With GGA-PBEsol, we obtain for ordered Nb0.5Ta0.5Mo (space group #225) an a of 6.390 Å, a mass density of 11.86 g/cm³, a mean nearest-neighbour distance of 2.767 Å and a minimum interatomic distance of 2.767 Å.
Calculations on WMo2 (space group I4/mmm) with GGA-PBEsol yield an a of 3.138 Å and a lattice parameter c of 9.423 Å.
Calculations on K3TaO8 (space group I-42m) with r²SCAN yield an a of 6.812 Å and a lattice parameter c of 7.767 Å. When K3TaO8 (I-42m) is measured, a = 6.79, c = 7.9 Å (K3CrO8 type).
Calculations on HfTiGe2O8 (space group Immm) with GGA-PBEsol yield an a of 5.931 Å, a lattice parameter b of 6.450 Å and a lattice parameter c of 6.548 Å.
With LDA, we obtain for ordered Ge0.75Si0.25 (space group #12) (biaxially strained by +1% in the (11-20) plane) an a of 6.866 Å, a lattice parameter b of 3.905 Å and a lattice parameter c of 13.07 Å.
Calculations on Nb2Ru3Co3 (space group P-4m2) with GGA-PBEsol yield an a of 3.741 Å and a lattice parameter c of 7.408 Å.
Calculations on GeSi2N4 (space group #160) with GGA-PBE yield an a of 5.620 Å and a lattice parameter c of 13.84 Å.
With GGA-PBE, we obtain for ordered Hg0.25Zn0.75Te (space group #156) an a of 4.428 Å and a lattice parameter c of 14.62 Å.
Calculations on Y substituting for Ba in BaMg2Zn2Si3 (space group P-4m2) (1 in 4) with GGA-PBEsol yield an a of 4.405 Å, a lattice parameter c of 8.129 Å, an average nearest-neighbor distance at the 16-coordinate dopant site of 3.328 Å and a volume change per atom of -2.459 %.
Calculations on Ti3WCN (space group #44) with GGA-PBE yield an a of 4.144 Å, a lattice parameter b of 4.284 Å and a lattice parameter c of 8.707 Å.
With PBE+D3(BJ), we obtain for SnReS4 (space group #187) an a of 3.415 Å and a lattice parameter c of 11.66 Å.
Calculations on InGaAlP3 (space group Cm) with GGA-PBE yield an a of 13.25 Å, a lattice parameter b of 3.990 Å and a lattice parameter c of 5.660 Å.
With r²SCAN, we obtain for a Hg atom occupying a Cd lattice site in CdO (space group #225) (1/16 substitution) an a of 4.735 Å, an average nearest-neighbor distance at the 6-coordinate dopant site of 2.418 Å and a volume change per atom of 0.651 %.
Calculations on Ba2LaNbO6 (space group #12) with GGA-PBEsol yield an a of 10.46 Å, a lattice parameter b of 6.048 Å, a lattice parameter c of 6.141 Å, a mass density of 6.295 g/cm³, a mean nearest-neighbour distance of 2.171 Å and a conventional unit-cell parameter β of 125.1 °.
Calculations on a Sb atom occupying a Se lattice site (next to 3 W) in ordered W0.25Mo0.75S1.5Se0.5 (space group #156) (1/6 substitution) with PBE+D3(BJ) yield an a of 3.178 Å, a lattice parameter c of 24.65 Å, an average nearest-neighbor distance at the 3-coordinate dopant site of 2.808 Å and a volume change per atom of 0.528 %.
With GGA-PBEsol, we obtain for a Mg atom occupying an Ag lattice site in CsRbAgInBr6 (space group #216) (1/4 substitution) an a of 10.90 Å, an average nearest-neighbor distance at the 6-coordinate dopant site of 2.657 Å and a volume change per atom of 0.478 %.
Calculations on an O atom occupying a N lattice site in spinel Sn3N4 (dopant: O, 6.25%) with GGA-PBE yield an a of 9.192 Å, an average nearest-neighbor distance at the 4-coordinate dopant site of 2.270 Å and a volume change per atom of 1.672 %.
With GGA-PBEsol, we obtain for a P atom occupying a Te lattice site (site 2 of 3) in PtSTe (space group #8) (1/12 substitution) an a of 10.32 Å, a lattice parameter b of 7.561 Å, a lattice parameter c of 8.255 Å, an average nearest-neighbor distance at the 3-coordinate dopant site of 2.388 Å and a volume change per atom of -1.545 %.
With GGA-PBE, we obtain for TaAs (space group #109) an a of 3.465 Å, a lattice parameter c of 11.76 Å, a mass density of 12.04 g/cm³, a mean nearest-neighbour distance of 2.624 Å and a minimum interatomic distance of 2.624 Å. In the lab, it shows a = 3.435, c = 11.641 Å (body-centred tetragonal NbAs type, literature crystal structure determination).
With rev-vdW-DF2, we obtain for In substituting for Mo in WMoSTe3 (space group P3m1) (1 in 4) an a of 3.521 Å, a lattice parameter c of 13.46 Å, an average nearest-neighbor distance at the 6-coordinate dopant site of 2.787 Å and a volume change per atom of 3.453 %.
With LDA, we obtain for a Li atom occupying a Hg lattice site (next to 3 S and 1 Te) in ordered HgS0.5Te0.5 (space group #160) (1/14 substitution) an a of 4.291 Å, a lattice parameter c of 21.43 Å, an average nearest-neighbor distance at the 4-coordinate dopant site of 2.568 Å and a volume change per atom of -2.027 %.
Calculations on Bi substituting for Pb in rock-salt PbTe (space group Fm-3m) (1 in 16) with GGA-PBEsol yield an a of 6.441 Å, an average nearest-neighbor distance at the 6-coordinate dopant site of 3.172 Å and a volume change per atom of -0.203 %.
Calculations on R-Nb2O5 (space group #12) with GGA-PBE yield an a of 12.98 Å, a lattice parameter b of 3.842 Å, a lattice parameter c of 4.016 Å, a mass density of 4.409 g/cm³, a mean nearest-neighbour distance of 1.863 Å and a conventional unit-cell parameter β of 90.64 °. In the lab, Nb2O5 (phase not stated) shows a density of 4.7 g/cm³.
With GGA-PBEsol, we obtain for a F atom occupying an O lattice site (site 2 of 4) in K3Ta2NbO9 (space group #123) (1/36 substitution) an a of 3.980 Å, a lattice parameter c of 12.05 Å, an average nearest-neighbor distance at the 2-coordinate dopant site of 2.175 Å and a volume change per atom of 0.444 %.
Calculations on wurtzite InAs (space group #186) with GGA-PBEsol yield an a of 4.295 Å, a lattice parameter c of 7.058 Å, a mass density of 5.587 g/cm³, a mean nearest-neighbour distance of 2.634 Å and a minimum interatomic distance of 2.634 Å. In the lab, InAs (P63mc) shows a = 4.274 Å (wurtzite). In the lab, InAs (sphalerite, F-43m) shows a density of 5.66 g/cm³.
With GGA-PBEsol, we obtain for a Nb atom occupying a W lattice site (next to 10 Si) in ordered WGe0.5Si1.5 (space group #65) (1/8 substitution) an a of 6.467 Å, a lattice parameter b of 15.89 Å, a lattice parameter c of 3.238 Å, an average nearest-neighbor distance at the 10-coordinate dopant site of 2.629 Å and a volume change per atom of 0.897 %.
Calculations on PbCa2F6 (space group P-3m1) with GGA-PBEsol yield an a of 3.951 Å, a lattice parameter c of 9.696 Å, a mass density of 5.085 g/cm³, a mean nearest-neighbour distance of 2.351 Å and a minimum interatomic distance of 2.299 Å.
With GGA-PBE, we obtain for As substituting for P in TaNbP2 (space group Imm2) (12.5% As) an a of 3.337 Å, a lattice parameter b of 6.713 Å, a lattice parameter c of 5.782 Å, an average nearest-neighbor distance at the 6-coordinate dopant site of 2.595 Å and a volume change per atom of 1.293 %.
With PBE+D3(BJ), we obtain for ZrPtS4 (space group P3m1) an a of 3.590 Å and a lattice parameter c of 10.95 Å.
Calculations on a Li atom occupying a Co lattice site in CoNiGe2 (space group #26) (dopant: Li, 25%) with LDA yield an a of 3.279 Å, a lattice parameter b of 5.797 Å, a lattice parameter c of 5.354 Å, an average nearest-neighbor distance at the 10-coordinate dopant site of 2.553 Å and a volume change per atom of 1.381 %.
With GGA-PBEsol, we obtain for cubic perovskite BaRuO3 (space group Pm-3m) an a of 3.989 Å, a mass density of 7.492 g/cm³, a mean nearest-neighbour distance of 2.160 Å and a mean separation ⟨d⟩ between ruthenium and its 6 closest neighbors of 1.995 Å. In experiments on BaRuO3 (Pm-3m), a = 4.006 Å (powder X-ray diffraction).
With GGA-PBEsol, we obtain for half-Heusler YPtBi an a of 6.650 Å, a mass density of 11.13 g/cm³, a mean nearest-neighbour distance of 2.880 Å and a mean separation ⟨d⟩ between yttrium and its 4 closest neighbors of 2.880 Å. When it is measured, a = 6.651 Å (single crystal).